Task: estimate the LDA result for calcium lead molybdenum oxide (CaPbMo2O8) (I-4).
Answer: atomic volume 13.1 Å³ per atom

Task: estimate the OFR2 result for palladium nickel silicide (PdNiSi4) (R-3m).
Answer: atomic volume 14.5 Å³ per atom

Q: What does MS0 give for ordered In0.2Al0.8Sb (R3m)?
A: The atomic volume is 30.7 Å³ per atom.

Task: estimate the N12 result for the Ir-Rh compound IrRh (P4/mmm).
Answer: atomic volume 13.9 Å³ per atom

Task: estimate the PET-OMat-S (machine-learned potential) result for magnesium yttrium rhodium silicide (Mg3Y3RhSi2) (P-62m).
Answer: atomic volume 21.3 Å³ per atom

Task: estimate the optB88-vdW result for Ti2TaGe3 (P2/m).
Answer: atomic volume 16.6 Å³ per atom

Q: What does r²SCAN give for D019 MoRh3?
A: The atomic volume is 14.0 Å³ per atom.
In experiments on it, the volume is 14.02 Å³/atom (diffraction).

Task: estimate the PET-MAD-S 1.6 (machine-learned potential) result for ordered Cd0.75Zn0.25S0.5Te0.5 (Pmm2).
Answer: atomic volume 28.3 Å³ per atom